First-principles data

Task: estimate the GGA-PBEsol result for CuPt-ordered AlGaAs2.
Answer: cell volume per atom 23.0 A^3/atom

Task: estimate the DFT-LDA result for a rock-salt hafnium carbide(110) slab (14.5 Å film).
Answer: average nearest-neighbour interatomic distance 2.238 angstrom, film thickness measured between the outermost atomic centers 12.84 angstrom and minimum interatomic distance 2.153 angstrom

Task: estimate the GGA-PBEsol result for the V_Si^0 defect (site 3 of 5) in SiGe (Imm2) (30-atom cell, Si-rich).
Answer: E_form 2.66 eV

Q: What does GGA-PBEsol give for the (11-20) surface of RuIr (P-6m2) (6.8 Å film)?
A: The average nearest-neighbour interatomic distance is 2.578 angstrom, the film thickness measured between the outermost atomic centers is 5.157 angstrom and the minimum interatomic distance is 2.574 angstrom.

Task: estimate the MACE-MPA-0 (machine-learned potential) result for a neutral Fe vacancy in spinel FeCr2S4 (Fd-3m) (28-atom cell, from the pure elements).
Answer: E_form 0.08 eV

Task: estimate the GGA-PBEsol result for a beta-gallium oxide(110) slab (12.0 Å film) (remark: doubtful: the cells may differ in a second way, such as a distortion that only some of them made, so their differences needn't come from the stated change).
Answer: electron affinity χ 5.11 eV
In experiments on Ga2O3 (C2/m), the electron affinity is 4 eV (approximate).

Task: estimate the GGA-PBEsol result for the V_S^0 defect (5-fold site) in covellite copper(II) sulfide (36-atom cell).
Answer: density of states within about 0.4 eV of the Fermi energy 0.376 states/eV per atom

Task: estimate the HSE06@PBE result for the Al_Ga^0 defect in Al2GaN3 (Cmc2_1) (24-atom cell).
Answer: computed widest DOS gap near the Fermi level E_F 4.629 eV and computed HOMO-LUMO energy gap ΔE_HL 4.629 eV
Experiment gives Al2GaN3 (alloy, P63mc) a band gap of 4.87 eV (film, optical transmittance and reflectance).

Q: What does rVV10 give for Cr3InO4Cl4 (Pmm2)?
A: The formation energy from the elements is -1.68 eV/atom.

Q: What does PBE+D3(BJ) give for the Sb_Mo defect in MoWS4 (P-6m2) (under -3% of biaxial strain in the (0001) plane, 1 in 4) (remark: doubtful: the moment doesn't fit the electron count, so bands are partly filled on this k-mesh)?
A: The total magnetic moment per cell is 0.626 μB and the largest atomic spin magnetic moment is 0.099 μB.

Task: estimate the HSE06@PBE result for a 2D sheet of SnPbO2 (P4mm) (2 layers).
Answer: computed energy band gap 2.06 eV

Q: What does GGA-PBEsol give for a neutral Ti vacancy in rock-salt TiN (Fm-3m) (32-atom cell) (remark: doubtful: the result may have an error that comes from the set-up or the analysis)?
A: The density of states within about 0.4 eV of the Fermi energy is 0.425 states/eV per atom.